## monoclinic In3Ga3Al2N8 [No. 8], Hg_Al (site 1 of 2), 1 in every 4 substituted
PBE results
remark: doubtful
calculated widest gap in the density of states around E_F: 0.388 eV

## MgCd3ZnTe5 [Cm], neutral Mg-on-Cd antisite (site 2 of 3), 30-atom cell
WC results
calculated widest gap in the density of states around E_F: 1.221 eV
calculated energy of the lowest unoccupied state relative to the highest occupied state: 1.221 eV

## hexagonal diamond Si [P63/mmc], under -1.5% of biaxial strain in the (0001) plane
PBE results
calculated widest gap in the density of states around E_F: 0.438 eV
calculated energy of the lowest unoccupied state relative to the highest occupied state: 0.438 eV
measured: unstrained Si (4-layer polytype, P63/mmc): band gap = 1.2 eV (optical transmission)

## trigonal ordered In0.5Ga0.5N [No. 156], Zn_Ga, 1 in every 9 substituted
r²SCAN results
calculated widest gap in the density of states around E_F: 0.585 eV
calculated energy of the lowest unoccupied state relative to the highest occupied state: 0.000 eV
measured: In0.5Ga0.5N (alloy, wurtzite, P63mc): band gap = 1.75 eV (film, 295 K, optical absorption)

## triclinic Y2Ga2AlInN6 [No. 1], V_Y^{0} (site 1 of 2), supercell size: 36 atoms
HSE06 results
calculated widest gap in the density of states around E_F: 0.974 eV
calculated energy of the lowest unoccupied state relative to the highest occupied state: 0.876 eV
net spin magnetisation per cell: 3 μ_B
largest local magnetic moment (spin contribution): 0.629 μ_B

## trigonal In3GaTe2Se2 [No. 156]
HSE06 results
calculated widest gap in the density of states around E_F: 0.980 eV
calculated energy of the lowest unoccupied state relative to the highest occupied state: 0.980 eV

## monoclinic ordered AlSe0.875S0.125 [No. 6], Sb_Se (site 5 of 7), 1 in every 14 substituted
rSCAN results
calculated widest gap in the density of states around E_F: 1.127 eV
calculated energy of the lowest unoccupied state relative to the highest occupied state: 0.000 eV

## orthorhombic In2GaP2As [No. 44]
PBE results
calculated widest gap in the density of states around E_F: 0.750 eV
calculated energy of the lowest unoccupied state relative to the highest occupied state: 0.750 eV

## monoclinic Al4PAs2Sb [No. 6], Te_Sb, 1 in every 4 substituted
LAK results
calculated widest gap in the density of states around E_F: 1.625 eV
calculated energy of the lowest unoccupied state relative to the highest occupied state: 0.000 eV

## monoclinic NaLiGe2Si2N6 [No. 8], C_N (next to 2 Ge), x_C = 8.33%
HSE06@PBE results
calculated widest gap in the density of states around E_F: 2.119 eV
calculated energy of the lowest unoccupied state relative to the highest occupied state: 2.113 eV
net spin magnetisation per cell: 1 μ_B
largest local magnetic moment (spin contribution): 0.232 μ_B

## monoclinic LaYTa2O8 [No. 5], Mo_Ta (site 2 of 2), 1 in every 8 substituted
PW91 results
calculated widest gap in the density of states around E_F: 2.512 eV
calculated energy of the lowest unoccupied state relative to the highest occupied state: 0.405 eV

## In2AlN3 [Cm]
r2SCAN0 results
calculated widest gap in the density of states around E_F: 2.523 eV
calculated energy of the lowest unoccupied state relative to the highest occupied state: 2.523 eV